Calculated properties

[PET-OMAD-S (machine-learned potential)] Ba2HfO4 (#139): mean atomic volume = 16.4 Å³ per atom
[DFT (r2SCAN)] CsI2 (#12), biaxially strained by -2% in the (100) plane: mean atomic volume = 54.3 Å³ per atom
[PET-OMat-S (machine-learned potential)] Ca2ScS3 (P-3m1): mean atomic volume = 21.1 Å³ per atom
[hybrid DFT (HSE06)] Y2PtAu (#38): mean atomic volume = 23.0 Å³ per atom
[SCAN] Ti2Se (#194): mean atomic volume = 17.5 Å³ per atom; vs observed: Ti2Se (Pnnm): volume 16.46 Å³/atom (diffraction)
[DFT (r2SCAN)] Co2Sn3Pb (Fmm2), at 4 GPa: mean atomic volume = 18.0 Å³ per atom
[DFT (r2SCAN)] AuCuCoSn (#156), at 10 gigapascals: mean atomic volume = 15.7 Å³ per atom
[TPSSh] half-Heusler NaZnSb: mean atomic volume = 23.1 Å³ per atom; vs observed: NaZnSb (P4/nmm): volume 24.61 Å³/atom (diffraction)
[DFT (PBEsol)] Sc2HfRu2 (#164): mean atomic volume = 19.0 Å³ per atom
[DFT (PBEsol)] CdZn2HgSeTe3 (#8): mean atomic volume = 29.5 Å³ per atom
[MS-PBEl] Si5C3 (#121): mean atomic volume = 12.6 Å³ per atom
[rVV10] Al2Si2TeS (#10): mean atomic volume = 24.9 Å³ per atom
[PET-OMAD-S (machine-learned potential)] LaCaCu2Ga2 (#164) (remark: doubtful: it relaxed to a cell whose proportions differ from the given one's by over 8%): mean atomic volume = 20.3 Å³ per atom
[DFT (PBEsol)] BaSrAl3GaO8 (#143): mean atomic volume = 13.7 Å³ per atom
[CHGNet 0.3.0 (machine-learned potential)] CdIr2Sn2 (P-3m1), +3% biaxial strain in the (0001) plane: mean atomic volume = 20.5 Å³ per atom
[DFT (PBEsol)] SnSi3Ge2N8 (Pm): mean atomic volume = 12.0 Å³ per atom
[DFT (r2SCAN)] YGaO3 (#155): mean atomic volume = 12.0 Å³ per atom
[PET-MAD-S 1.6 (machine-learned potential)] TiNbPt6 (P4/mmm): mean atomic volume = 15.4 Å³ per atom
[SCAN] MgZnAl (#107): mean atomic volume = 16.8 Å³ per atom
[DFT (PBEsol)] CsZnSb (P63/mmc): mean atomic volume = 35.2 Å³ per atom
[hybrid DFT (HSE06)] Ba2Sn3O8 (#12), biaxially strained by -1.5% in the (001) plane: mean atomic volume = 15.9 Å³ per atom
[GFN1-xTB (tight binding)] InGa2N3 (#119), under uniaxial strain of -1.5% in the [001] direction: mean atomic volume = 14.1 Å³ per atom
[hybrid DFT (HSE06)] Sc2RhPd (#225): mean atomic volume = 17.2 Å³ per atom
[rigid-ion Morse (force field)] Zr2TiSiO8 (#44): mean atomic volume = 11.2 Å³ per atom